{"formula": "HfTi2V2N5", "sg": "Immm, orthorhombic", "case": "sheared by +3% between the [100] and [001] axes", "xc": "GGA-PBEsol", "D(E) averaged from about 0.2 eV below to about 0.2 eV above EF [states/eV per atom]": 0.619, "strain-induced change in total energy [meV per atom]": 5.915, "shear stress τ [GPa]": 6.631}
{"formula": "ordered PbSe0.5Te0.5", "sg": "R-3m, rhombohedral", "xc": "HSE06@PBE", "computed energy gap [eV]": 0.8, "expt.": "PbSe0.5Te0.5 (alloy, Fm-3m): band gap 0.3 eV (300 K, optical gap)"}
{"formula": "CsKRuF6", "sg": "F-43m, cubic", "xc": "PW91", "maximum local spin moment [μB]": 1.508}
{"formula": "PbGe3Si2N8", "sg": "Pm", "case": "-1.2% uniaxial strain along [010]", "xc": "GGA-PBE", "strain-induced change in total energy [meV per atom]": 2.029, "uniaxial tensile stress (negative in compression) [GPa]": -4.121}
{"formula": "AlW2", "sg": "Fmmm, orthorhombic", "xc": "EAM (force field)", "remark": "doubtful: it relaxed to a cell whose proportions differ from the given one's by over 8%", "lowest zone-center optical phonon frequency (negative if imaginary) [cm-1]": 87.13}
{"formula": "ordered Pb3P0.5As1.5", "sg": "R-3m, rhombohedral", "case": "biaxial ε∥ = +1%, (0001) plane", "xc": "LAK", "remark": "doubtful: it includes the strain energy of another functional's geometry", "strain-induced change in total energy [meV per atom]": -4.301}
{"formula": "Mg2OsH6", "sg": "Fm-3m, cubic", "case": "biaxial ε∥ = -1.5%, (111) plane", "xc": "GW (G0W0 from PBE)", "computed smallest valence-to-conduction band gap at the same k-point [eV]": 4.689}
{"formula": "NbWGe2Si2", "sg": "Cm, monoclinic", "case": "biaxial ε∥ = +1%, (001) plane", "xc": "GGA-PBEsol", "lattice constant a [angstrom]": 8.876, "unit-cell edge length b [angstrom]": 3.315, "unit cell dimension c [angstrom]": 6.531, "D_calc [g/cm³]": 8.914, "mean nearest-neighbour (NN) spacing [angstrom]": 2.670, "shortest Nb nearest-neighbour distance [angstrom]": 2.682}
{"formula": "SnReSe4", "sg": "P2/m, monoclinic", "case": "at 1.5 GPa", "xc": "rev-vdW-DF2", "magnetization M [Bohr magnetons per atom]": 0.0}
{"formula": "ordered Ge0.75Si0.25O2", "sg": "Cmmm, orthorhombic", "xc": "MACE-MPA-0 (machine-learned potential)", "total-energy difference E − E(ordered Immm) [meV per atom]": -2.951}
{"formula": "cubic barium metatitanate", "sg": "Pm-3m, cubic", "case": "(001)-plane biaxial strain: +1.5%, cell clamped out of plane", "xc": "optB88-vdW", "me* [mₑ]": 0.61, "expt.": "unstrained BaTiO3 (P4mm): electron mass 6.5 m_e"}
{"formula": "SnSe", "case": "sheet", "xc": "r2SCAN meta-GGA", "remark": "doubtful: it relaxed to a cell whose proportions differ from the given one's by over 8%", "computed energy gap [eV]": 1.5}
{"formula": "AgAsO3", "sg": "C2/c, monoclinic", "case": "sheared by +5.4% between the [100] and [010] axes", "xc": "GGA-PBE", "strain-induced change in total energy [meV per atom]": 1.070, "shear stress τ [GPa]": 0.401}
{"formula": "YSbTe2Se", "case": "two-dimensional structure", "xc": "r²SCAN+D3(BJ)-ATM", "remark": "doubtful", "VBM depth below vacuum [eV]": 6.2}
{"formula": "dipotassium peroxide", "sg": "P-62m, hexagonal", "xc": "GGA-PBEsol", "computed smallest valence-to-conduction band gap at the same k-point [eV]": 2.291}
{"formula": "MnFe2Co2Ni7", "sg": "Amm2", "xc": "SevenNet-0 (machine-learned potential)", "remark": "without LO-TO splitting", "highest phonon wavenumber at q = 0 (without LO–TO splitting) [cm-1]": 286}
{"formula": "HfWO4", "sg": "Pc", "xc": "GGA-PBEsol", "shortest W nearest-neighbour distance [angstrom]": 1.977, "maximum distance from W to its first-shell neighbors [angstrom]": 2.161}
{"formula": "ordered Hg0.5Zn0.5S0.5Se0.5", "sg": "R3m, rhombohedral", "xc": "r2SCAN meta-GGA", "lowest zone-center optical phonon frequency (negative if imaginary) [cm-1]": 29.42}
{"formula": "rock-salt sodium iodide", "case": "biaxial ε∥ = -0.5%, (111) plane", "xc": "TPSS", "cell volume per atom [A^3/atom]": 34, "expt.": "unstrained NaI (Fm-3m): volume 33.90 Å³/atom (diffraction)"}
{"formula": "dilithium oxide", "sg": "Pn-3m, cubic", "xc": "SevenNet-l3i5 (machine-learned potential)", "cell volume per atom [A^3/atom]": 12, "expt.": "Li2O (Fm-3m): volume 8.18 Å³/atom (diffraction)"}
{"formula": "ordered Mg0.875Zn0.125O", "sg": "Cmmm, orthorhombic", "xc": "GGA-PBEsol", "εs": 11}
{"formula": "YSc2Ga2N5", "sg": "Imm2", "xc": "r²SCAN+D3(BJ)", "cell volume per atom [A^3/atom]": 11}
{"formula": "InCu3O2", "sg": "R-3m, rhombohedral", "case": "biaxial ε∥ = +1.6%, (0001) plane", "xc": "PET-OMAD-S (machine-learned potential)", "cell volume per atom [A^3/atom]": 16}
{"formula": "Cs2SnBrClI4", "sg": "I4mm, tetragonal", "xc": "r²SCAN+D3(BJ)", "formation enthalpy [eV/atom]": -1.5}
{"formula": "ordered GeS1.25Se0.75", "sg": "Cm, monoclinic", "xc": "GGA-PBEsol", "remark": "doubtful", "D(E) averaged from about 0.4 eV below to about 0.4 eV above EF [states/eV per atom]": 0.246}
{"formula": "ordered Mg0.25Cd0.5Zn0.25Te", "sg": "Cm, monoclinic", "xc": "MACE-MPA-0+D3(BJ) (machine-learned potential)", "arithmetic mean of the Voigt and Reuss shear moduli [GPa]": 12.40, "VRH Young's modulus [GPa]": 33.83}
{"formula": "ordered In0.25Ga0.25Al0.5Sb", "sg": "P-4m2, tetragonal", "xc": "PET-OMat-S (machine-learned potential)", "cell volume per atom [A^3/atom]": 32}
{"formula": "MgGa2S2Se2", "sg": "C2, monoclinic", "case": "biaxial ε∥ = +0.75%, (001) plane", "xc": "GGA-PBE", "hole effective mass mh* harmonically averaged over directions [mₑ]": 0.548, "strain-induced change in total energy [meV per atom]": 0.659, "mean biaxial stress (tension positive) [GPa]": 0.509}
{"formula": "inverse Heusler Mn2RuSi", "xc": "GGA-PBEsol", "remark": "doubtful", "cell volume per atom [A^3/atom]": 12}
{"formula": "Li2ZnTiH8", "sg": "P-1", "case": "-1.5% uniaxial strain along [001]", "xc": "GGA-PBE", "computed smallest valence-to-conduction band gap at the same k-point [eV]": 1.306}
{"formula": "PtNiCu3", "sg": "R3m, rhombohedral", "case": "biaxial ε∥ = +3%, (0001) plane", "xc": "GGA-PBEsol", "out-of-plane strain normal to (0001) [%]": -2.254}
{"formula": "ordered SrZr0.25Ti0.75O3", "sg": "Pmmm, orthorhombic", "case": "(010)-plane biaxial strain: +1%, cell clamped out of plane", "xc": "GGA-PBE", "computed smallest valence-to-conduction band gap at the same k-point [eV]": 2.034}